Computed values

rutile stannic oxide [P4₂/mnm], on the r2SCAN structure by r2SCAN with independent particles and HSE06's gap, at 589 nm -> n 1.98, birefringence magnitude 0.0736 [experiment: refractive index 2.09 (at 589 nm), size of the birefringence 0.096 (cassiterite, at 589 nm, mean value, natural mineral)]
NaInSe2 [R-3m] by r2SCAN meta-GGA -> formation enthalpy -1.01 eV per atom
calcite-type vanadium borate [R3̄c] by AM05 -> V/N 8.8 Å^3/atom [experiment: volume 8.64 Å³/atom (diffraction)]
B8 Cd12 Ge17 O58 [P4̄] by vdW-DF2 -> V/N 12.1 Å^3/atom [experiment: volume 11.02 Å³/atom (293 K, diffraction)]
orthorhombic beryllium silicon nitride [Pna2₁] by HSE06+D3 -> theoretical lowest direct bandgap 6.64 eV
Cd2SiO4 [Fddd] by HSEsol -> B_0 136 GPa [experiment: bulk modulus 119.2 GPa (single crystal, 298 K, single-crystal X-ray diffraction in a diamond-anvil cell to 9.51 GPa)]
hcp erbium metal by RPBE -> V/N 32.2 Å^3/atom [experiment: volume 30.64 Å³/atom (diffraction)]
Ni5 Pr1 [P6/mmm] by vdW-DF-cx -> longitudinal acoustic velocity (v_L) 5.31 km s⁻¹, transverse sound speed c_T 2.79 km s⁻¹, Debye temperature θ_D 388 K [experiment: Debye temperature 230 K (hexagonal)]
HT-lithium cobaltate by PBE0 (remark: without LO-TO splitting) -> maximum zone-center phonon frequency (no LO-TO splitting) 633 cm-1 [experiment: highest zone-centre phonon 595 cm⁻¹ (rhombohedral layered, Raman spectroscopy)]
In1 P1 S4 [I4̄] by r2SCAN0 -> theoretical lowest direct bandgap 4.68 eV [experiment: band gap 3.44 eV]
ilmenite nickel titanium oxide by r2SCAN+rVV10 -> V/N 9.9 Å^3/atom [experiment: volume 10.08 Å³/atom (diffraction)]
rhodochrosite (manganese(II) carbonate) [R3̄c] by RPBE -> B_0 83 GPa [experiment: bulk modulus 107 GPa]
brucite magnesium dihydroxide [P3̄m1] by B3LYP -> lattice parameter a 3.168 Å, c 4.952 Å [experiment: a = 3.147, c = 4.769 Å (brucite, 299 K, X-ray diffraction)]
celestine (SrSO4) [Pnma] by DFT (PBE) -> V/N 13.4 Å^3/atom [experiment: volume 12.83 Å³/atom (diffraction)]
tetragonal cesium superoxide by revTPSS -> V/N 25.1 Å^3/atom [experiment: volume 24.55 Å³/atom (diffraction)]
neodymium hexaboride (NdB₆) [Pm3̄m] by revTPSS -> elastic modulus C33 481 GPa, elastic modulus C44 70.3 GPa, elastic modulus C66 70.3 GPa [experiment: C44 59 GPa (single crystal, 200 K, ultrasonic)]
β-NbPt₃ by DFT-LDA -> V/N 15.1 Å^3/atom [experiment: volume 15.35 Å³/atom (diffraction)]
graphite (carbon) [P6₃/mmc] by vdW-DF3-opt2 -> V/N 8.7 Å^3/atom [experiment: volume 8.82 Å³/atom (diffraction)]
dicalcium ferrite (Ca₂Fe₂O₅) [Pnma] by DFT (PBE) -> B_0 120 GPa
C14 CaMg₂ by revTPSS -> formation enthalpy -0.12 eV per atom [experiment: formation enthalpy -39.7 kJ/mol (C14)]
K2B4O7 [P-1] by DFT (PBE) -> lattice parameter a 6.561 Å, b-axis length 9.808 Å, c 10.531 Å, unit-cell parameter α 89.21 °, crystallographic angle β 77.40 °, lattice angle γ 78.99 °
iron trigallide (FeGa₃) [P4₂/mnm] by HSE06 hybrid DFT -> lattice parameter a 6.188 Å, c 6.461 Å [experiment: a = 6.266, c = 6.559 Å (Guinier X-ray powder diffraction)]
β-lead difluoride by BLYP -> highest Γ-point phonon frequency including LO-TO splitting 303 cm-1, LO phonon frequency at Γ 303 cm-1 [experiment: zone-centre LO phonon 337 cm⁻¹ (β)]
Cs1 O6 Sc1 Se2 [Pnma] by r2SCANh -> lattice parameter a 17.589 Å, b-axis length 5.617 Å, c 7.013 Å [experiment: a = 17.48, b = 5.604, c = 6.992 Å (298 K, diffraction, on the paper's own axes)]
Fe1 Ge1 H6 O6 [P1] by BLYP (remark: in the model cell's axes, which needn't be the real crystal's) -> elastic modulus C11 128 GPa, elastic modulus C12 33.0 GPa, elastic modulus C13 34.3 GPa, elastic modulus C33 134 GPa, elastic modulus C44 35.2 GPa, elastic modulus C66 35.9 GPa
1T-zirconium(IV) sulfide by revPBE (remark: it relaxed far from the starting structure; of the electrons alone, at long wavelengths) -> n 2.42, birefringence magnitude 1.27 [experiment: refractive index 1.74 (at 589 nm, least principal value)]
chalcopyrite AgAlSe2 [I-42d], on the r2SCAN structure by G0W0 from PBE -> theoretical band-gap energy 2.32 eV [experiment: band gap 2.55 eV (chalcopyrite)]
wolframite-type magnesium tungsten oxide [P2/c] by DFT (PBEsol) -> lattice parameter a 4.695 Å, b-axis length 5.685 Å, c 4.925 Å, crystallographic angle β 90.58 ° [experiment: a = 4.686, b = 5.674, c = 4.927 Å (powder XRD, on the paper's own axes)]
KLuW2O8 [C2/c] by HSEsol -> theoretical lowest direct bandgap 5.09 eV
vanadium(III) oxide chloride (VOCl) [Pmmn] by MS2 -> V spin magnetic moment m_s 1.48 μB [experiment: ordered moment 1.3 μB (for V, 2 K, neutron powder diffraction)]
antifluorite Be2B [Fm-3m] by DFT (PBE) -> V/N 8.0 Å^3/atom [experiment: volume 8.49 Å³/atom (diffraction)]
half-Heusler TiCoSn by r2SCAN+D3 -> Ti spin magnetic moment m_s 0.24 μB, Co spin magnetic moment m_s 1.11 μB